Simulation summary

hexagonal Nb1 Se4 V1 (P-6m2) by DFT (LDA) => net spin moment 0.13 μB per atom
ReO3-type WO3, -3% [001] uniaxial strain by HSE06@PBE => computed E_gap 2.11 eV; vs experimental value: unstrained WO3 (monoclinic, P21/c): band gap = 2.79 eV (powder, sheet-like crystals with predominant {002} facets)
LaNbO4 (I41/a), +1.5% biaxial strain in the (001) plane, other dimensions held by PET-MAD-S 1.6+D3(BJ) (machine-learned potential) => total energy per atom referenced to zero strain 5.552 meV atom⁻¹, mean in-plane normal stress in the tension-positive convention 4.127 GPa
hexagonal Bi (P6_3/mmc) by DFT-PBE (remark: doubtful) => structural energy difference relative to the Pm-3m form 82.96 meV atom⁻¹
orthorhombic Cu3 Ni1 (Cmmm), under biaxial strain of +1.2% in the (100) plane by DFT-PBEsol => a-axis length 4.965 Å, b lattice parameter 7.096 Å, unit cell dimension c 2.543 Å, calculated density 9.244 g cm⁻³, mean nearest-neighbour distance 2.483 Å, minimum distance from Cu to its nearest neighbors 2.483 Å
hexagonal close-packed Lu, under biaxial strain of +1% in the (0001) plane by DFT-r2SCAN => cell volume per atom 29.6 A^3/atom; vs experimental value: unstrained Lu (P63/mmc): volume = 29.50 Å³/atom (diffraction)
pyrochlore Cd2Sb2O7, +3% [001] uniaxial strain by HSE06@PBE => computed E_gap 1.97 eV
In2Ga2P3As (R3m), +3% uniaxial strain along [0001] by DFT-r2SCAN => mean lateral strain ε_lat -0.598 %
trigonal Al1 As3 Ga1 In1 (P3m1) by PET-OMAD-S (machine-learned potential) => ΔHf -0.29 eV/atom
rhombohedral Ge1 Si6 Sn1 (R3m) by PET-MAD-S 1.6 (machine-learned potential) => cell volume per atom 22.1 A^3/atom
tetragonal O1 Zn1 (P4/nmm) by DFT (LDA) (remark: doubtful: it relaxed to a cell whose proportions differ from the given one's by over 8%) => lowest optical phonon frequency at Γ (imaginary shown as negative) -317.4 cm^-1
Na2TlBC2 (P-6m2) by DFT-r2SCAN => N(E) within ~0.2 eV of EF 0.239 states/eV per atom
Al4Sb3As (Amm2) by PET-OMAD-S (machine-learned potential) (remark: without LO-TO splitting) => maximum zone-center phonon frequency (no LO-TO splitting) 348 cm^-1
rhombohedral C2 Si1 Ti1 (R3m) by DFT-PBE => calculated density 3.294 g cm⁻³, mean nearest-neighbour distance 1.758 Å, a-axis length 3.160 Å, unit cell dimension c 17.48 Å, mean distance d_avg of the 3 nearest atoms from the Ti site 2.021 Å
modderite (CoAs) by DFT-PBEsol => bulk modulus B0 180 GPa; vs experimental value: bulk modulus = 123 GPa (MnP-type orthorhombic, high-pressure diffraction)
rhombohedral Co3 Ir1 Si4 (R3) by DFT-r2SCAN (remark: doubtful: it includes the strain energy of another functional's geometry) => ΔHf -0.51 eV/atom
orthorhombic N3 Sc2 Y1 (Immm) by DFT-PBEsol => arithmetic mean of the Voigt and Reuss shear moduli 144.9 GPa, Hill-averaged Young's modulus 348.0 GPa, νH 0.201, longitudinal acoustic velocity (polycrystalline average) 8.811 km/s, transverse acoustic velocity vT in polycrystalline form 5.389 km/s, θD^el 768.4 K
Hf1 Se4 Ti1, 2D form, +1% uniaxial strain along the shortest lattice vector by DFT-r2SCAN => computed E_gap 0.16 eV
triclinic Hf1 O8 Zr3 (P1), under biaxial strain of -4.5% in the (001) plane by HSE06@PBE => computed minimum direct energy gap 6.100 eV
orthorhombic Ag1 Ni3 (Cmmm) by DFT (LDA) => N(E) within ~0.2 eV of EF 1.526 states/eV per atom, mean Fermi velocity ⟨vF⟩ 2.105 10⁵ m/s, near-EF spin polarization -69.84 %, highest spin moment of any atom 0.516 μB
trigonal Cd1 S2 Zn1 (P3m1), +1% [11-20] uniaxial strain by DFT-PBE => average electron effective mass 0.14 m_0
tetragonal Al2 La1 O6 Y1 (I-42m), under biaxial strain of -2.4% in the (001) plane by DFT-PBEsol => computed minimum direct energy gap 3.354 eV
tetragonal Co2 Ge2 Th1 (P4/nmm), ↑↓↑↓ spin stacking of (100) planes by DFT-r2SCAN (remark: doubtful) => net spin moment 0.00 μB per atom
KCd4P3 (R-3m), +3% biaxial strain in the (0001) plane by DFT-r2SCAN (remark: without LO-TO splitting) => maximum zone-center phonon frequency (no LO-TO splitting) 277 cm^-1
Te1 Zn1 by DFT-PBE => cell volume per atom 29.5 A^3/atom; vs experimental value: volume = 28.22 Å³/atom (diffraction)
monoclinic Fe1 Ru1 S4 (P2/m), under biaxial strain of +1.5% in the (010) plane by DFT-HSE06 => computed E_gap 1.81 eV
hexagonal LuSi2, under biaxial strain of +1.5% in the (0001) plane by MACE-MPA-0 (machine-learned potential) => cell volume per atom 18.0 A^3/atom; vs experimental value: unstrained LuSi2 (P6/mmm): volume = 16.44 Å³/atom (diffraction)
hexagonal Hf1 Mo1 N2 (P-6m2), P = 5 GPa by DFT-PBEsol => N(E) within ~0.2 eV of EF 0.288 states/eV per atom, mean Fermi velocity ⟨vF⟩ 2.492 10⁵ m/s
CdCl2 (R-3m), +2% biaxial strain in the (0001) plane by revPBE+D3(BJ) => cell volume per atom 25.0 A^3/atom; vs experimental value: unstrained CdCl2 (R-3m): volume = 24.94 Å³/atom (diffraction)
gamma′-AlNi3 by DFT-r2SCAN => N(E) within ~0.2 eV of EF 0.578 states/eV per atom, mean Fermi velocity ⟨vF⟩ 3.167 10⁵ m/s, near-EF spin polarization -62.70 %, highest spin moment of any atom 0.332 μB; vs experimental value: ordered moment = 0.075 μB (cubic Cu3Au type (L1_2), for Ni, magnetisation)
orthorhombic Ba2 Cr1 Cu1 F8 (Fmmm) by DFT-PBE => ΔHf -2.91 eV/atom
monoclinic Fe1 Mn3 P4 (Pm) by DFT-PBE => N(E) within ~0.2 eV of EF 0.605 states/eV per atom, near-EF spin polarization -51.89 %, highest spin moment of any atom 1.494 μB